r²SCAN with HSE06 band edges run on InNbO4 (space group P2/c), F on O's site, site 4g at 0.24 0.12 0.6 (remark: further charges may be stable) finished: E_CBM - E(+/0) = 0.81 eV
r²SCAN+SOC run on MgMnTe4 (space group P21/c) finished: orbital contribution to the Mn magnetic moment with spins oriented along [1 0 0.63] = 0.031 μ_B, Mn orbital moment for magnetization along the b axis = 0.026 μ_B
r2SCAN run on Au6La2Sr (space group #191) finished: La quadrupolar coupling magnitude = 5.28 MHz, highest nuclear quadrupole resonance frequency of lanthanum = 1.13 MHz, principal EFG component Vzz at the Au site = 32.6 ×10²¹ V/m², asymmetry parameter of the electric field gradient at Au = 0.38, Au quadrupolar coupling magnitude = 431 MHz, highest nuclear quadrupole resonance frequency of gold = 220 MHz
r2SCAN run on NbP4O12 (space group C2/c), at 300 K finished: median free path ℓ of the phonons that carry heat = 22 nm, median speed of heat-carrying phonons = 3.3 km s⁻¹, median τ of heat-carrying phonons = 5.6 ps
r2SCAN run on ordered Zr0.5Ti0.5O2 (space group #13) finished: m*_pol (electron) = 6.7 m0, polaron-renormalized hole effective mass = 4.8 m0
GW (G0W0 from r²SCAN) run on InCu3BaS4 (space group #40) finished: calculated bandgap = 2.0 eV; vs observed: band gap 2.02 eV (UV-vis diffuse reflectance)
r²SCAN with HSE06 band edges run on Na2KP3O9 (space group #2), N on the O site, 2i site at (0.15, 0.87, 0.35), under the growth conditions most favorable for the defect finished: midgap formation energy = 1.13 eV
r²SCAN+SOC run on CuPd2Ni (space group #166) finished: orbital moment μL of Pd for spins parallel to the a axis = 0.018 μ_B
r²SCAN+SOC run on LaPdScSe3 (space group P21/m), holes (remark: The undoped crystal's own electrons and holes change the coefficient by 10 μV/K or more up to 10²⁰ per cm³ at 300 K, up to 10²⁰ at 600 K and up to 10²⁰ at 900 K, and the second set's often at heavier doping and lower temperature too. Those values, of which some even have their sign reversed, hang on the overlap, and on giving electrons and holes the same relaxation time. r2SCAN can close a real gap. HSE06 gives these bands a gap of 0.21 eV) finished: thermopower S with 1e+20 carriers/cm³ at 900 K = -3 μV/K
r2SCAN run on HgNb2O6 (space group C2/m) finished: principal EFG component Vzz at the Hg site = -35.0 ×10²¹ V/m², asymmetry parameter of the electric field gradient at Hg = 0.34, Hg quadrupolar coupling magnitude = 327 MHz, highest nuclear quadrupole resonance frequency of mercury = 167 MHz
r²SCAN+rVV10 run on PuHgInSb (space group Pmmm) finished: principal EFG component Vzz at the Hg site = 8.23 ×10²¹ V/m², asymmetry parameter of the electric field gradient at Hg = 0.99, Hg quadrupolar coupling magnitude = 77.0 MHz, highest nuclear quadrupole resonance frequency of mercury = 44.3 MHz
r²SCAN+rVV10 with HSE06 band edges run on molybdenite (MoS2) (space group #194), Nb on the Mo site finished: E_CBM - E(0/-) = 1.39 eV
r2SCAN run on amorphous Ti50Cu29B21 (remark: a learned potential made the glass; the density missed its lab check) finished: mean coordination by solid-angle shells = 11.857, mean bond length by solid-angle shells = 2.64 Å
r2SCAN run on Au2ScGe (space group #63) finished: Au quadrupolar coupling magnitude = 127 MHz, highest nuclear quadrupole resonance frequency of gold = 69.3 MHz
r2SCAN run on IrPdSr3O6 (space group #15) finished: bandgap calculated with spin–orbit coupling (SOC) = 0.32 eV
r²SCAN+U run on NiLi4SbO6 (space group #5) finished: energy above the convex hull = 0.0 meV per atom
r²SCAN+rVV10 run on NiAl(110) on TiO2(110) (rutile structure) (remark: this method failed its lab check) finished: work of separation = 0.87 J/m2, W_adh (upper limit 2 × metal surface energy) = 0.87 J/m2, angle of contact = 123 degrees
r2SCAN run on Y4AgAu2 (space group R-3m) finished: principal EFG component Vzz at the Au site = 4.84 ×10²¹ V/m², asymmetry parameter of the electric field gradient at Au = 0.00, Au quadrupolar coupling magnitude = 64.0 MHz, highest nuclear quadrupole resonance frequency of gold = 32.0 MHz
HSE06+SOC run on AuK5As2 (space group #194) finished: relaxation-time-normalized electrical conductivity of the undoped crystal parallel to the a axis at 600 K = 0.00056 ×10¹⁸ per Ω m s, relaxation-time-normalized electrical conductivity of the undoped crystal parallel to the a axis at 900 K = 0.024 ×10¹⁸ per Ω m s, intrinsic c-axis conductivity normalised by the relaxation time τ at 600 K = 0.00082 ×10¹⁸ per Ω m s, intrinsic c-axis conductivity normalised by the relaxation time τ at 900 K = 0.037 ×10¹⁸ per Ω m s
r²SCAN with HSE06 band edges run on BaNaP3O9 (space group #19), Ba-on-Na antisite finished: zero-phonon line energy E_ZPL for capture of a hole by the defect with charge -1 = 4.77 eV, Franck–Condon shift for hole capture at charge -1 = 1.71 eV, mean phonon energy of the q → q + 1 hole-capture transition with q = -1 = 69 meV, classical barrier for nonradiative hole capture in charge state -1 = 1.37 eV, PL peak position for radiative hole capture by the -1 charge state = 3.06 eV, PL FWHM (300 K, hole capture, initial charge -1) = 0.87 eV
r²SCAN+rVV10 run on HgGaAlSe4 (space group I-4) finished: principal EFG component Vzz at the Hg site = 4.27 ×10²¹ V/m², asymmetry parameter of the electric field gradient at Hg = 0.00, Hg quadrupolar coupling magnitude = 39.9 MHz, highest nuclear quadrupole resonance frequency of mercury = 20.0 MHz
r²SCAN+SOC run on Na2InMoF8 (space group Cmmm) finished: Mo orbital moment for magnetization along the b axis = -0.079 μ_B, orbital moment μL of Mo for spins parallel to the a axis = -0.075 μ_B
r²SCAN+rVV10 run on AuBa6N2 (space group #12) finished: density of states at the Fermi level = 0.42 per eV per atom, Sommerfeld constant without mass enhancement = 8.91 mJ/(mol K²)
r2SCAN run on YAuAs2 (space group Cmce), 197Au Mössbauer spectrum finished: ΔEQ(Au) = 0.86 mm/s, principal EFG component Vzz at the Au site = 7.85 ×10²¹ V/m², asymmetry parameter of the electric field gradient at Au = 0.45